First-principles data

revPBE gives monoclinic Y₃AlO₆ (yttrium aluminum oxide) in Cm, no. 8 (remark: doubtful: it includes the strain energy of another functional's geometry) a formation energy per atom of -3.11 eV/atom.

PET-OMat-S (machine-learned potential) predicts that rhombohedral ordered InP₀.₂Sb₀.₈ in R3m, no. 160 has a formation energy per atom of -0.10 eV/atom.

MACE-MPA-0 (machine-learned potential) gives Rb2InGaSe4 in I-42m a formation energy per atom of -0.93 eV/atom.

rVV10 predicts that trigonal Ge₂VSbTe₅ in P3m1, no. 156 has a formation energy per atom of -0.10 eV/atom.

r2SCAN+rVV10 gives rhombohedral La₂GeBr₂ in R3̄m, no. 166 a formation energy per atom of -1.87 eV/atom.

optB88-vdW predicts that trigonal SnW₃S₇Se in P3m1, no. 156 (remark: doubtful: it includes the strain energy of another functional's geometry) has a formation energy per atom of -0.69 eV/atom.

r2SCAN+rVV10 gives monoclinic MgSn₃O₄ (magnesium tin oxide) in Cm, no. 8 a formation energy per atom of -1.55 eV/atom.

r²SCAN predicts that orthorhombic PbZnF₄ (lead zinc fluoride) in Cmc2₁, no. 36 has a formation energy per atom of -2.58 eV/atom.

PBE predicts that orthorhombic intermetallic PdCoPt₃Ni₃ in Pmm2, no. 25 has a formation energy per atom of -0.06 eV/atom.

revPBE+D3(BJ) gives hexagonal AlBNSb in P6̄m2, no. 187 a formation energy per atom of 0.42 eV/atom.

PBE+D3(BJ) gives a sheet of BiSbSeTe2 (remark: doubtful: it includes the strain energy of another functional's geometry) a formation energy per atom of -0.13 eV/atom.

PBEsol gives trigonal intermetallic FeCo₄Ni₃ in P3m1, no. 156 a formation energy per atom of 0.02 eV/atom.

revPBE gives tetragonal strontium zirconium trioxide (SrZrO₃) in P4mm, no. 99 (remark: doubtful: it includes the strain energy of another functional's geometry) a formation energy per atom of -3.09 eV/atom. Measurements on SrZrO3 (Pnma) find a formation enthalpy of -1767.3 kJ/mol (298 K).

TPSS gives rhombohedral ordered PbSe₀.₇₅Te₀.₂₅ in R3̄m, no. 166 (remark: doubtful: it includes the strain energy of another functional's geometry) a formation energy per atom of -0.53 eV/atom.

PBE gives cubic lead(II) titanate in Pm3̄m, no. 221 (starting symmetry: Pmmm) (remark: doubtful: it includes the strain energy of another functional's geometry) a formation energy per atom of -2.25 eV/atom. Experimentally, PbTiO3 (P4mm) has a formation enthalpy of -1191 kJ/mol (single crystal, 298 K, Knudsen effusion mass spectrometry with DSC heat capacities).

LDA gives rhombohedral ordered HgS₀.₆Se₀.₄ in R3m, no. 160 a formation energy per atom of -0.24 eV/atom.